Computed values

We ran r²SCAN on Re2 Rh2 Tc1 (space group R3m) and found that its atomic volume is 14 A^3/atom.
When Ca1 Lu2 O4 (space group R3m) is calculated with r²SCAN, the atomic volume is 14 A^3/atom. Experiment gives Ca1 Lu2 O4 (Pnma) a volume of 13.29 Å³/atom (diffraction).
We ran r²SCAN on Ag1 F6 K1 Ni1 (space group F-43m) and found that its atomic volume is 13 A^3/atom.
We ran HSE06+D3 on Cs1 F5 O1 W1 (space group Imm2) and found that its atomic volume is 24 A^3/atom.
When F6 Fe1 Rh1 (space group R-3) is calculated with r2SCAN+U, the atomic volume is 12 A^3/atom.
We ran r2SCAN+rVV10 on C1 Ca2 Cr2 Ge2 (space group I4/mmm) and found that its atomic volume is 18 A^3/atom.
We ran r²SCAN on Ce1 Sn3 (space group Pm-3m) and found that its atomic volume is 26 A^3/atom. Measurements on it find a volume of 26.14 Å³/atom (diffraction).
We ran r2SCAN+rVV10 on Cl5 Cs1 Sn2 (space group I4/mcm) and found that its atomic volume is 30 A^3/atom. Experimentally, Cl5 Cs1 Sn2 (I4/mcm) has a volume of 30.91 Å³/atom (diffraction).